DFT results

Calculations on orthorhombic ordered Zr0.25Ti1.75N(010) [Amm2] (3.5 Å thick layer) with PBE yield a specific surface energy of 2.23 J m⁻².

With CHGNet 0.3.0+D3(BJ) (machine-learned potential), we obtain for cubic CdS [F-43m] an average volume per atom of 25.3 Å3/atom. When it is measured, the volume is 24.81 Å³/atom (diffraction).

Calculations on fluorite CdF2 [Fm-3m] with PBE yield a unit-cell parameter a of 5.481 Å, a density of 6.066 g cm⁻³, an average nearest-neighbor distance of 2.374 Å and a shortest interatomic distance of 2.374 Å. Experimentally, it has a = 5.41 Å (CaF2 type) and a density of 6.33 g/cm³ (298 K).

With LDA, we obtain for the neutral point defect V_{W} (next to 3 S and 3 Te) in trigonal ordered WS0.5Se0.5Te [P3m1] (24-atom simulation cell) a calculated energy separation between the highest filled and lowest empty states of 0.000 eV.

With HSE06, we obtain for trigonal Ga2InP2As [P3m1] a calculated largest energy gap near the Fermi level of 1.633 eV and a calculated energy separation between the highest filled and lowest empty states of 1.633 eV.

Calculations on the (11-20) surface of Cd3ZnS2Se2 [R3m] (10.3 Å film) with PBE+D3 yield a valence band maximum below the vacuum level of 5.82 eV.

Calculations on the point defect C_{N} (next to 1 Si) in rhombohedral ZnSiN2 [R3m] (1/14 substitution) with LDA (remark: doubtful: it includes the strain energy of another functional's geometry) yield an energy of substitution of 4.07 eV.

Calculations on Sc2InAlGaN5 [C2/m] with PBEsol yield an E_f of -1.06 eV atom⁻¹.

With MACE-MPA-0 (machine-learned potential), we obtain for trigonal Al2Ta3Ti3C4 [P3m1] a polycrystalline shear modulus in the Voigt-Reuss-Hill approximation of 135.0 GPa, a modulus of elasticity (Hill average) of 333.1 GPa, a c11 of 396.9 GPa, a c12 of 122.1 GPa, a c13 of 122.3 GPa and a c33 of 350.3 GPa.

With PBEsol, we obtain for the (11-20) surface of MgZnO2 [R-3m] (7.6 Å film) an electron affinity χ of 3.92 eV.

With PBEsol, we obtain for the point defect Pt_{Fe} in C15 Fe2Hf [Fd-3m] (1/16 substitution) (remark: doubtful: it includes the strain energy of another functional's geometry) an energy of substitution of -0.82 eV.

Calculations on tetragonal AlLiO2 [P4_12_12] with PBEsol yield a unit-cell parameter a of 5.176 Å and a c-axis length of 6.265 Å. As measured, it has a = 5.169, c = 6.267 Å (γ).